DFT results

Within HSE06, Ga₈N₂AsP₃Sb₂ in C2, monoclinic is found to have a theoretical band gap E_g of 1.51 eV.

A 2D sheet of HfTe₅ in Cm, monoclinic (2 layers) was studied in N12-SX, where its theoretical band gap E_g equals 0.71 eV. As measured, bulk HfTe5 (Cmcm) has a band gap of 0.01 eV (single crystal, 4.2 K, magneto-infrared Landau level spectroscopy).